1T-TiTe2 (P-3m1) / vdW-DF3-opt2 / heat of formation -0.71 eV/atom; vs observed: formation enthalpy = -50.9 kcal/mol
beta-Cs2SO4 / HSEsol (remark: the highest polar mode's) / TO phonon frequency at Γ 1176 1/cm
perovskite RbCoF3 / rev-vdW-DF2 (remark: without LO-TO splitting) / highest-frequency Γ mode without LO–TO splitting 365 1/cm; vs observed: highest zone-centre phonon = 372.6 cm⁻¹ (infrared reflectivity fit)
K (Im-3m) / B3LYP / unit-cell parameter a 5.321 Å; vs observed: a = 5.32 Å (bcc)